We ran DFT (LDA) on orthorhombic CuIrAl₄ in Pmmn (2 + 2 superlattice) and found that its V/N is 16.1 Å^3/atom.

We ran DFT-r2SCAN on monoclinic MnRuAs₂P₂ in P2/m (1 + 1 superlattice) (remark: doubtful) and found that its V/N is 15.2 Å^3/atom.

When orthorhombic Cd₂MgSe₂Te in Imm2 is calculated with DFT-r2SCAN, the V/N is 30.2 Å^3/atom.

We ran HISS on trigonal ordered Mg₀.₅Zn₀.₅S in P3m1 (2 + 2 superlattice) and found that its V/N is 21.0 Å^3/atom.

We ran DFT-r2SCAN on monoclinic HfZrTeSe in Pm (1 + 1 superlattice) and found that its V/N is 22.5 Å^3/atom.

When Hf2Ga (I4/mcm) is measured, the volume is 19.74 Å³/atom (diffraction). When tetragonal Hf₂Ga in I4/mcm is calculated with PET-MAD-S 1.6 (machine-learned potential), the V/N is 19.5 Å^3/atom.

Measurements on Ti3Pt (Pm-3n) find a volume of 15.91 Å³/atom (diffraction). When A15 Ti₃Pt is calculated with DFT-PBEsol, the V/N is 15.5 Å^3/atom.

When LaScPd2In2 in P-3m1 is calculated with DFT-PBEsol, the V/N is 21.5 Å^3/atom.